Computed values

## Al2PdFe [P4/mmm]
r²SCAN-L results
E_form: -0.61 eV atom⁻¹

## ScY6BN8 [P2/m]
SCAN results
remark: doubtful: it includes the strain energy of another functional's geometry
E_form: -1.45 eV atom⁻¹

## CaNaAs [F-43m]
PBEsol+D3 results
E_form: -0.93 eV atom⁻¹

## CaRhAs [P213]
HSE06 results
remark: doubtful: it includes the strain energy of another functional's geometry
E_form: -1.01 eV atom⁻¹

## PdBa2Se [R-3m]
MACE-MPA-0 (machine-learned potential) results
E_form: -1.19 eV atom⁻¹

## Al5Cu2Ag2Co [Cm]
r²SCAN+rVV10 results
E_form: -0.14 eV atom⁻¹

## AlLu3Te6 [R-3]
LAK results
remark: doubtful: it includes the strain energy of another functional's geometry
E_form: -1.08 eV atom⁻¹

## VKS2O8 [C2/m]
r2SCAN results
E_form: -1.96 eV atom⁻¹

## AlGaBAs3 [Cm]
r²SCAN+D3(BJ) results
remark: doubtful: it includes the strain energy of another functional's geometry
E_form: -0.26 eV atom⁻¹

## Hf4C3N [Cmmm]
MACE-MPA-0 (machine-learned potential) results
E_form: -1.28 eV atom⁻¹

## Mn4Pt4Fe [I4/mmm]
PBEsol results
remark: doubtful
E_form: -0.14 eV atom⁻¹

## In6Sn6P2N [C2/m]
r2SCAN results
E_form: 0.16 eV atom⁻¹

## CaNb2O6 [P4/mmm]
PBEsol results
E_form: -2.93 eV atom⁻¹
experiment: CaNb2O6 (Pbcn): formation enthalpy -2664 kJ/mol, or -3.068 eV/atom (powder, 298.15 K)

## In3Ga3P2Sb4 [Cm]
WC results
remark: doubtful: it includes the strain energy of another functional's geometry
E_form: -0.10 eV atom⁻¹

## In2F3 [C2/m]
r2SCAN results
E_form: -2.26 eV atom⁻¹

## GaCoMoC [P6_3mc]
LDA results
remark: doubtful: it includes the strain energy of another functional's geometry
E_form: -0.17 eV atom⁻¹

## AlW2NbC2 [P6_3/mmc]
TM results
E_form: -0.25 eV atom⁻¹

## HfTa2Sr3O9 [P-3m1]
HSE06 results
E_form: -3.06 eV atom⁻¹

## Al7Cu6Ni [P2/m]
PBEsol results
E_form: -0.26 eV atom⁻¹

## PdCs2Se2 [Immm]
PBEsol results
E_form: -0.91 eV atom⁻¹

## Sn3AsO4F3 [R3]
SevenNet-l3i5 (machine-learned potential) results
E_form: -1.71 eV atom⁻¹

## Mn2LuSi2 [I4/mmm]
PBEsol results
E_form: -0.66 eV atom⁻¹

## SnInFe10 [C2/m]
r2SCAN results
E_form: 0.07 eV atom⁻¹

## α-InCuSe2
PET-OMAD-S (machine-learned potential) results
E_form: -0.40 eV atom⁻¹
experiment: formation enthalpy -200 kJ/mol, or -0.52 eV/atom